When MoSTe (R3m) is calculated with revTPSS (remark: doubtful: it includes the strain energy of another functional's geometry), the E<sub>f</sub> is -0.39 eV atom⁻¹.

We ran AM05 on Al<sub>3</sub>AsSb<sub>2</sub> (I-4m2) and found that its E<sub>f</sub> is -0.17 eV atom⁻¹.

When ordered Si<sub>1.5</sub>Ge<sub>0.5</sub>C (P3m1) is calculated with WC (remark: doubtful: it includes the strain energy of another functional's geometry), the E<sub>f</sub> is 0.18 eV atom⁻¹.

We ran DFT-PBEsol on Al<sub>8</sub>MnLa<sub>2</sub> (P4/mmm) (remark: doubtful: it includes the strain energy of another functional's geometry) and found that its E<sub>f</sub> is -0.25 eV atom⁻¹.

We ran DFT-PBE on CuCo<sub>2</sub> (P4/mmm) and found that its E<sub>f</sub> is 0.76 eV atom⁻¹.

We ran DFT-PBE on MoSnTe4 (P3m1) (remark: doubtful: it includes the strain energy of another functional's geometry) and found that its E<sub>f</sub> is 0.02 eV atom⁻¹.

We ran DFT-PBE on Ti<sub>2</sub>ZrHfO<sub>8</sub> (P2/m) and found that its E<sub>f</sub> is -3.08 eV atom⁻¹.

When MgCd2HgS4 (P1) (P1 order with 67% unlike pairs) is calculated with MACE-MPA-0 (machine-learned potential), the E<sub>f</sub> is -0.71 eV atom⁻¹.

We ran PBE+U on Fe<sub>2</sub>DyLaO<sub>6</sub> (Pmc2<sub>1</sub>) and found that its E<sub>f</sub> is -2.88 eV atom⁻¹.

When AlScGaInO<sub>6</sub> (R3) is calculated with DFT-PBEsol, the E<sub>f</sub> is -2.56 eV atom⁻¹.

We ran RPBE on Ta3VSe10 (Cm) (remark: doubtful: it includes the strain energy of another functional's geometry) and found that its E<sub>f</sub> is -0.26 eV atom⁻¹.

We ran DFT-PBE on stannite Cu2CdGeSe4 (I-42m) (remark: doubtful: it includes the strain energy of another functional's geometry) and found that its E<sub>f</sub> is -0.34 eV atom⁻¹.

We ran DFT (LDA) on WBi<sub>2</sub>O<sub>6</sub> (Aea2) and found that its E<sub>f</sub> is -2.01 eV atom⁻¹. Experimentally, WBi2O6 (Pca21) has a formation enthalpy of -1441 kJ/mol, or -1.659 eV/atom (oxide-melt solution calorimetry).

When NiMo<sub>3</sub> (Pm-3m) is calculated with DFT-PBE (remark: doubtful: it includes the strain energy of another functional's geometry), the E<sub>f</sub> is 0.12 eV atom⁻¹.

When Al<sub>2</sub>GaYN<sub>4</sub> (Pm) is calculated with DFT-PBEsol, the E<sub>f</sub> is -1.13 eV atom⁻¹.

We ran MACE-MPA-0 (machine-learned potential) on La2ScAlO6 (P-6m2) and found that its E<sub>f</sub> is -3.44 eV atom⁻¹.

When cubic perovskite CsGeI<sub>3</sub> is calculated with DFT-PBEsol, the E<sub>f</sub> is -1.03 eV atom⁻¹.

We ran DFT (LDA) on cubic perovskite HgCsCl<sub>3</sub> and found that its E<sub>f</sub> is -1.42 eV atom⁻¹.

When NbTaTi<sub>2</sub>Si<sub>8</sub> (Cm) is calculated with r2SCAN+rVV10 (remark: doubtful: it includes the strain energy of another functional's geometry), the E<sub>f</sub> is -0.45 eV atom⁻¹.

We ran SevenNet-l3i5 (machine-learned potential) on Nb<sub>2</sub>Ba<sub>4</sub>O<sub>9</sub> (P-3m1) and found that its E<sub>f</sub> is -2.78 eV atom⁻¹.

When Zr<sub>2</sub>HfN<sub>3</sub> (P-3m1) is calculated with vdW-DF-cx (remark: doubtful: it includes the strain energy of another functional's geometry), the E<sub>f</sub> is -2.20 eV atom⁻¹.

When InAg<sub>3</sub> (Cmmm) is calculated with DFT-PBE, the E<sub>f</sub> is 0.07 eV atom⁻¹.

When Au2AlBC2 (P-6m2) is calculated with rev-vdW-DF2 (remark: doubtful: it includes the strain energy of another functional's geometry), the E<sub>f</sub> is 0.84 eV atom⁻¹.

We ran PET-MAD-S 1.6 (machine-learned potential) on ordered Sc<sub>0.5</sub>Al<sub>0.5</sub>N (P3m1) and found that its E<sub>f</sub> is -1.79 eV atom⁻¹.